Calculated properties

BiScO3 [R3c] was studied in G0W0 with spin-orbit coupling, where its theoretical band gap equals 4.2 eV. Within r2SCAN+rVV10, CdIn2Te4 [R-3m] is found to have a theoretical band gap of 0.0 eV. In experiments on CdIn2Te4 (I-4), the band gap is 1.27 eV (optical absorption). CsGd2Ag3Te5 [Cmcm] was studied in HSE06 hybrid DFT, where its theoretical band gap equals 1.7 eV. Ca8Mn8GeSi7O32 [Cm] was studied in HSE06 hybrid DFT, where its theoretical band gap equals 4.1 eV.